Calculated properties

| compound | space group | case | theory | remark | result | observed |
|---|---|---|---|---|---|---|
| Ti2Co3Si | P63/mmc | point defect Mn_Ti, sublattice concentration 1/12 | r²SCAN+rVV10 | doubtful: it includes the strain energy of another functional's geometry | substitution energy E_sub 0.7 eV | - |
| V3Rh5 | Amm2 | point defect Vac_Rh^{×} (site 3 of 3), Rh-rich environment, 32 atoms per supercell | PBEsol | - | defect formation energy 3.0 eV | - |
| MgPdAuZn5 | C2/m | - | r2SCAN | - | ρ_calc 8.784 g cm⁻³; mean distance to the closest neighbouring atom 2.625 Å; lattice parameter along the a axis 10.37 Å; b-axis length 8.529 Å; lattice constant c 5.835 Å; cell angle beta (conventional cell) 106.4 degrees | - |
| ScCrO4 | I41/amd | - | HSE06 | - | max. atomic spin moment m_s 0.863 Bohr magnetons | - |
| FeGa3 | P42/mnm | Cu substituting for Fe, 1 in 8 | r2SCAN | doubtful | net magnetic moment of the simulation cell (spin only) 3 Bohr magnetons; max. atomic spin moment m_s 0.944 Bohr magnetons | - |
| Heusler TiNi2Ga | Fm-3m | - | r2SCAN | - | E_form -0.6 eV/atom | formation enthalpy -170 kJ/mol (298 K, direct reaction calorimetry) |
| Cu2SiS3 | Imm2 | - | HSE06 | - | theoretical band gap 1.2 eV | Cu2SiS3 (phase not stated): band gap 2.56 eV |
| ordered In0.2Al0.8N | Imm2 | point defect V_In^{×}, 50-atom cell, chemical potentials of the pure elements | PBEsol | - | defect formation energy 6.0 eV | - |
| HfZrPtTe6 | P3m1 | - | r2SCAN | - | density of states within about 0.4 eV of the Fermi energy 0.235 states/eV per atom | - |
| Ru3Rh2CoAl6 | Immm | - | r2SCAN | - | E_form -0.9 eV/atom | - |
| NiAgCu2(100) surface | I4/mmm | 7.5 Å slab | PBEsol | - | work function Φ 4.7 eV | - |
| MgZn2S2Se | Cm | - | PBEsol | - | theoretical largest eigenvalue gap in the neighborhood of the Fermi level 2.042 eV; theoretical electronic gap between occupied and empty levels 2.042 eV | - |
| Ta2NbAsP2 | Amm2 | (010) surface, 10.0 Å film | MACE-MPA-0 (machine-learned potential) | - | γ_surf 2.2 J/m^2 | - |
| IrPd5 | P-6m2 | point defect Zn_Pd (site 2 of 3), sublattice concentration 1/45 | r2SCAN | - | density of states within about 0.4 eV of the Fermi energy 1.594 states/eV per atom | - |
| Ag4Hg2SiGeSe4Te4 | C2 | - | TASK | - | conduction-band effective mass 0.11 m₀ | - |
| YAsTe(001) surface | Pnma | 8.0 Å slab | HSE06 | doubtful: it includes the strain energy of another functional's geometry | γ_surf 0.7 J/m^2 | - |
| HfNbPtS6 | P3m1 | point defect Pt_i^{×}, supercell of 36 atoms | rev-vdW-DF2 | - | density of states within about 0.4 eV of the Fermi energy 0.276 states/eV per atom | - |
| CsPdO6I(11-20) surface | P312 | 7.7 Å slab | r2SCAN | - | γ_surf 1.1 J/m^2 | - |
| Au2CuSn3 | P312 | point defect Sn_i^{×}, 36-atom cell, chemical potentials of the pure elements | SCAN+rVV10 | doubtful: it includes the strain energy of another functional's geometry | defect formation energy 0.9 eV | - |
| ZrTi2Al5 | I4/mmm | Sn substituting for Al (next to 8 Al and 4 Zr), 1 in 25 | vdW-DF-C09 | doubtful: it includes the strain energy of another functional's geometry | substitution energy E_sub 0.6 eV | - |
| TiMn2Pt3 | Cmmm | - | PBEsol | not the ground state | wavenumber of the lowest-lying optical phonon at the Brillouin zone centre (negative if imaginary) 74.93 cm-1 | - |
| SrMg2Sn2 | Cmme | point defect Al_Sn (4-fold site), sublattice concentration 1/12 | PBEsol | - | substitution energy E_sub 0.6 eV | - |
| ScPd2In7 | I4/mmm | point defect V_In^{×} (4-fold site), supercell of 30 atoms | r2SCAN | - | density of states within about 0.4 eV of the Fermi energy 0.373 states/eV per atom | - |
| Cs3MnH5 | I4/mcm | point defect Rb_Cs (8-fold site), sublattice concentration 1/12 | PBEsol | - | substitution energy E_sub 0.1 eV | - |
| double perovskite La2ZnRhO6(010) surface | - | 11.3 Å slab | HSE06 | - | magnetic moment 0.1 μ_B/atom | - |
| CsBr | - | (10-10) thin film, thickness ~13 Å, Rb replacing the outermost Cs atoms | HSE06 | - | theoretical band gap 5.0 eV | - |
| ordered Mg0.2Zn0.8O | Immm | - | LDA | - | atomic volume 9 A^3/atom | - |
| MoReSe4 | Cm | isolated sheet, 1L | r²SCAN+D3(BJ) | doubtful: the average over energy may be far from the value at the Fermi level itself, and can even change the other way | density of states within about 0.2 eV of the Fermi energy 0.458 states/eV per atom | - |
| Ni2InBi3 | P42/mcm | - | PET-OMat-S (machine-learned potential) | - | atomic volume 24 A^3/atom | - |
| Sr5InGa5 | P-6m2 | point defect Ca_Sr (5-fold site), sublattice concentration 1/15 | OFR2 | doubtful: it includes the strain energy of another functional's geometry | substitution energy E_sub -0.1 eV | - |
| CoPt8(100) surface | I4/mmm | 8.2 Å slab | r2SCAN | - | work function Φ 5.2 eV | - |
| ScRhGaAl4 | P4/mmm | - | vdW-DF3-opt1 | - | density of states within about 0.4 eV of the Fermi energy 0.293 states/eV per atom | - |